Calculated properties

r2SCAN gives the neutral point defect V_S in Li₄Ca₄Si₂S₅ [P3̄m1, no. 164] a change in total cell magnetization due to one vacancy of 0.00 Bohr magnetons.
r2SCAN+rVV10 gives galena (lead(II) sulfide) a mean atomic volume of 26.3 Å³/atom. Experiment gives it a volume of 25.86 Å³/atom (120 K, diffraction).